First-principles data

Mn3Rb5O6 (space group No. 122) was studied in PBE+U, where its formation energy equals -1.62 eV per atom.
SiGe (space group No. 15) was studied in PET-OMAD-S (machine-learned potential), where its formation energy equals 0.01 eV per atom.
ReNbGe2Si2 (space group No. 8) was studied in MACE-MPA-0 (machine-learned potential), where its GH equals 113.4 GPa and its VRH-averaged elastic modulus E equals 279.6 GPa.
Within TPSS, SrCaHf2O6 (space group P4/mmm) (on the lattice of SrCaTi2O6) is found to have a calculated Eg (direct) of 4.119 eV.
Within PBE+SOC, RbCuTe (space group P4/nmm) (+1% biaxial strain in the (001) plane) is found to have a calculated Eg (direct) of 0.361 eV.
rhombohedral BaTiO3 (space group R3m) (-2.4% biaxial strain in the (0001) plane) was studied in DFT (PBE), where its length of lattice vector a equals 5.588 Å, its unit cell dimension c equals 7.117 Å, its mass per unit volume equals 6.036 g/cm3, its average nearest-neighbor distance equals 2.063 Å, its minimum distance from Ba to its nearest neighbors equals 2.786 Å and its largest Ba–ligand distance in the first coordination shell equals 2.954 Å. In the lab, unstrained BaTiO3 (R3m) shows a = 5.655, c = 6.955 Å (diffraction). In the lab, unstrained BaTiO3 (perovskite, P4mm) shows a density of 6 g/cm³ (approximate).
AlGaB2N4 (space group No. 8) was studied in DFT (PBEsol), where its harmonic mean of the directional hole effective masses equals 0.686 mₑ.
Within DFT (PBE), GeSiO4 (space group No. 5) ([001] axis strained uniaxially by -1.5%) is found to have a calculated Eg (direct) of 4.315 eV.
Within RPBE, La2ScAlO6 (space group P4/mcc) (remark: doubtful: it includes the strain energy of another functional's geometry) is found to have a configurational energy (I4/m ordering taken as zero) of 19.79 meV atom⁻¹.
RuHfSr2O6 (space group No. 12) (+4.5% equibiaxial strain in (001), other strain components zero) was studied in r2SCAN meta-GGA, where its calculated electronic band gap equals 0.00 eV.
Within EDIP (force field), Si (space group Ia-3) (+3% biaxial strain in the (001) plane) is found to have a strain energy of 5.829 meV atom⁻¹ and a mean biaxial stress (tension positive) of 1.832 GPa.
Within PET-MAD-S 1.6 (machine-learned potential), Ga2InAu3C3 (space group No. 189) is found to have a GH of 33.65 GPa, a VRH-averaged elastic modulus E of 92.37 GPa, an elastic constant C11 of 149.2 GPa, an elastic constant C12 of 114.9 GPa, an elastic constant C13 of 54.82 GPa and an elastic constant C33 of 370.6 GPa.
Within DFT (PBE), ZnBeO2 (space group No. 156) ([1-100] axis strained uniaxially by -0.5%) is found to have a lowest optical-branch frequency at the BZ center (negative for an imaginary mode) of 178.6 cm-1 and an average ε∞ of 3.853.
Within DFT (PBEsol), AlB4N5 (space group No. 160) (biaxially strained by -2% in the (10-10) plane) is found to have an average volume per atom of 6.5 Å^3/atom.
Within DFT (PBE), Co3RuSi8 (space group No. 65) (remark: doubtful: it includes the strain energy of another functional's geometry) is found to have a formation energy of -0.32 eV per atom.
Within MACE-MPA-0 (machine-learned potential), AlB2P2As (space group No. 156) is found to have an average volume per atom of 15.0 Å^3/atom.
NaCl-type NbC (keeping the NbN lattice) was studied in r2SCAN meta-GGA, where its average nearest-neighbor distance equals 2.206 Å and its mean C-site bond distance (CN = 6) equals 2.206 Å.
GaInS2 (space group No. 160) was studied in DFT (PBE) (remark: doubtful: it includes the strain energy of another functional's geometry), where its formation energy equals -0.55 eV per atom.
Sr3Ti4Cr2O15 (space group C2) was studied in PBE+U, where its magnetic moment equals 0.17 μB per atom.
Within PBE0, CuPt-ordered In2PAs ([0001] axis strained uniaxially by +1%) is found to have a calculated electronic band gap of 1.18 eV.
Within MACE-MPA-0 (machine-learned potential), NbVO4 (space group No. 65) is found to have an average volume per atom of 11.6 Å^3/atom.
Within SevenNet-0 (machine-learned potential), La2Ni4Zn3Ge3 (space group P6/mmm) (-1.2% biaxial strain in the (0001) plane) is found to have a strain energy of 2.340 meV atom⁻¹ and a mean biaxial stress (tension positive) of -1.875 GPa.
TaScBa2O6 (space group No. 123) was studied in PET-OMat-S (machine-learned potential), where its elastic constant C44 equals 87.29 GPa, its isotropic Poisson ratio (VRH) equals 0.236, its longitudinal wave velocity of the polycrystalline aggregate equals 6.179 km s⁻¹, its S-wave velocity of the polycrystalline material equals 3.634 km s⁻¹ and its Debye temperature from elastic constants equals 492.6 K.
Within WC, NbTa2Ge3 (space group No. 164) is found to have an average volume per atom of 17.8 Å^3/atom.